Simulation summary

compound & symmetry & system & method & remark & result & observed \\
\hline
tetragonal Ga$_2$PN & P$\bar{4}$m2 & pressurized to 4 GPa & PBE & - & cell volume per atom 15.4 Å³ per atom & - \\
orthorhombic CuIr & Cmmm & - & LAK & doubtful: it includes the strain energy of another functional's geometry & ΔH$_f$ 0.13 eV/atom & - \\
monoclinic InTiN$_2$ & C2/m & - & PBEsol & - & D(E) averaged from about 0.2 eV below to about 0.2 eV above E$_F$ 0.414 states/eV per atom & - \\
monoclinic ordered Cd$_{0.25}$Zn$_{0.75}$O & Cm & uniaxial [100] strain of +2%, laterally clamped & HSE06@PBE & - & calculated E$_g$ (direct) 1.822 eV & Cd0.25Zn0.75O (alloy, P63mc): band gap = 2.46 eV (film, near-band-edge luminescence) \\
HfZrNb2N4 & Pmm2 & +2% biaxial strain in the (001) plane, other dimensions held & PET-OMat-S (machine-learned potential) & - & strain energy 17.70 meV per atom; direction-averaged in-plane stress σ$_{ip}$ (positive for tension) 11.75 GPa & - \\
orthorhombic ordered Hf$_{0.5}$Ti$_{0.5}$O$_2$ & Pmn2$_1$ & pressurized to 5 GPa & optB88-vdW & doubtful & average electron effective mass 1.54 m_e & - \\
tetragonal Tl$_2$BC$_2$ & I4/mmm & - & PBEsol & - & cell volume per atom 14.9 Å³ per atom & - \\
orthorhombic SnCu$_2$BaSe$_4$ & Ama2 & biaxially strained by -1.6% in the (100) plane & PET-OMAD-S (machine-learned potential) & - & strain energy 2.471 meV per atom; direction-averaged in-plane stress σ$_{ip}$ (positive for tension) -0.982 GPa & - \\